Crystal  Space group  System  expt.  Theory  Remark  V/N [Å³/atom]
VHf2CN2  P-3m1, trigonal  -  -  DFT (PBE)  doubtful  11
ZnGeN2 (zinc germanium nitride)  R3m, rhombohedral  at a pressure of 2.5 GPa  ZnGeN2 (Pna21) at ambient pressure: volume = 11.40 Å³/atom (diffraction)  DFT (PBEsol)  -  11
Hf2AlTiC4  Pmmm  -  -  DFT-LDA  -  11
rock-salt yttrium monoselenide  -  -1.2% (001) biaxial strain  unstrained YSe (Fm-3m): volume = 23.19 Å³/atom (diffraction)  MACE-MPA-0 (machine-learned potential)  -  24
Ca  Fm-3m  at 8 GPa  -  rSCAN  -  32
CaFCl  P4/nmm, tetragonal  -0.75% (001) biaxial strain  unstrained CaFCl (P4/nmm): volume = 17.23 Å³/atom (diffraction)  DFT (PBE)  -  18
GaIn3H12  R-3m, rhombohedral  -  -  PBEsol+D3  -  15
In2Ga2As3Sb  Pm  -  -  SevenNet-0 (machine-learned potential)  -  28
CsSrBr3  Pnma  +2% biaxial strain in the (001) plane  -  DFT (PBE)  -  43
CdBe4S3Se2  R3m  -  -  PET-MAD-S 1.6 (machine-learned potential)  -  17
Pt2Ir2GeSi3  Pm, monoclinic  +2% [100] uniaxial strain  -  PET-OMAD-S (machine-learned potential)  -  15
WMoS4  P-3m1, trigonal  -  -  GFN1-xTB (tight binding)  doubtful: it relaxed to a cell whose proportions differ from the given one's by over 8%  17
CuCo2  P-3m1, trigonal  +1.5% (0001) biaxial strain  -  DFT (PBEsol)  -  11
Ti3Nb3C2N4  P3m1  -  -  DFT-LDA  -  10
HfTi3CN3  Amm2, orthorhombic  +2.25% (100) biaxial strain  -  GFN1-xTB (tight binding)  -  10
SnSi2O6  C2, monoclinic  -  -  MACE-MPA-0 (machine-learned potential)  -  15
RuCaSrO4  I4mm, tetragonal  -  -  DFT (PBE)  -  13
BiSnBaNaO6  F-43m, cubic  -  -  AM05  -  14
CdIn2GeO6  P-6m2  -  -  DFT-LDA  -  13
Al3P2As  P3m1  -0.5% uniaxial strain along [0001]  -  PBE+D3(BJ)  -  21
Mo2NbTiO10  P4mm, tetragonal  -  -  DFT (PBE)  -  14
Eu2GaAl2Ge4  Cmce  -  -  PBE+U  -  21
Pb3SnSe2Te2  Pm, monoclinic  -  -  r2SCAN meta-GGA  -  33
Al3GaZn6O12  Cm, monoclinic  +1% (001) biaxial strain  -  SevenNet-l3i5 (machine-learned potential)  -  11